Calculated properties

beta-TaNO(0 0 1) surface (P2₁/c, no. 14), slab thickness = 10.1 Å
functional: HSE06@PBE
computed lowest direct band-gap energy E_dir: 3.109 eV
experimental value: bulk TaNO (P21/c): smallest direct gap 2.67 eV (powder, optical)

rhombohedral Mg₃Ni₃As₄ (magnesium nickel arsenide) (R3m, no. 160), Al at the Mg position, substitution level 1/9
functional: r2SCAN
remark: doubtful: it includes the strain energy of another functional's geometry
energy of substitution: 0.73 eV

tetragonal EuLaP₂O₈ (I4̄m2, no. 119)
functional: PET-OMat-S (machine-learned potential)
C44: 44.27 GPa
max. Γ phonon freq. (computed cell): 977.6 cm^-1
polycrystalline Poisson's ratio ν (Hill average): 0.326
isotropic aggregate V_P: 5.712 km/s
speed of sound (shear waves, polycrystal): 2.901 km/s
elastic Debye temperature θ_D: 404.4 K

NiBr2 (R-3m)
functional: LDA (VWN)
largest atomic spin magnetic moment: 1.339 Bohr magnetons
experimental value: ordered moment 2 μB (CdCl2 type, for Ni)

NbTaC (P3m1), (11-20) surface, 7.8 Å film
functional: r2SCAN
remark: doubtful: it includes the strain energy of another functional's geometry
surface energy σ: 3.40 J/m^2

monoclinic intermetallic BaSrMg₂(0 1 0) surface (Cm, no. 8), slab thickness = 4.1 Å
functional: PBE
E_vac − E_F: 2.57 eV

monoclinic Al₂B₃N₅ (Cm, no. 8)
functional: PBEsol
unit-cell parameter a: 9.085 Å
b: 2.751 Å
lattice parameter c: 6.859 Å
conventional unit-cell parameter β: 118.1 deg

LaLuTe6, sheet
functional: RPBE
E_vac − E_F: 4.75 eV

VNbO4 (I41md), neutral V-on-Nb antisite, 36-atom cell
functional: r2SCAN
density of states N(E) averaged over approximately E_F ± 0.4 eV: 0.313 states/eV per atom
DOS spin polarization near E_F: 99.96 %
total magnetic moment per cell: 12 Bohr magnetons
largest atomic spin magnetic moment: 1.431 Bohr magnetons

monoclinic WMoSi₄ (tungsten molybdenum silicide) (P2, no. 3), neutral W-on-Mo antisite (site 2 of 3), 36-atom simulation cell
functional: PBEsol
average nearest-neighbor outward relaxation at the defect site: 0.004 Å
maximum atomic displacement in the host lattice: 0.008 Å

c-boron nitride
functional: HSEsol
computed lowest direct band-gap energy E_dir: 10.49 eV
experimental value: BN (hexagonal (layered), P63/mmc): smallest direct gap 6.42 eV (film, 300 K, photocurrent excitation spectroscopy)

Pd (Fm-3m), (111) surface, 17.9 Å film
functional: revPBE
remark: doubtful: it includes the strain energy of another functional's geometry
surface energy σ: 1.28 J/m^2
experimental value: Pd (fcc, Fm-3m): mean surface energy 2.1 J/m²

cubic Ta₃NbC₄ (tantalum niobium carbide) (Pm3̄m, no. 221)
functional: LDA
formation energy per atom: -0.69 eV/atom

HgZnSeTe (R3m), (11-20) surface, 8.6 Å film
functional: r2SCAN
computed lowest direct band-gap energy E_dir: 1.264 eV

trigonal ZnCdSSe(112̄0) surface (P3m1, no. 156), slab thickness = 8.2 Å
functional: PBE
E_vac − E_CBM: 4.09 eV

triclinic Li₄Si₃GeO₁₀ (P1, no. 1)
functional: rigid-ion Morse (force field)
Voigt–Reuss–Hill shear modulus: 39.55 GPa
Young's modulus (Voigt–Reuss–Hill average): 100.6 GPa
max. Γ phonon freq. (computed cell): 1017 cm^-1
energy relative to the composition-weighted average of Li₂Si₂O₅ and Li₂Ge₂O₅ in their Ccc2 forms: 3.054 meV per atom
polycrystalline Poisson's ratio ν (Hill average): 0.272
isotropic aggregate V_P: 6.885 km/s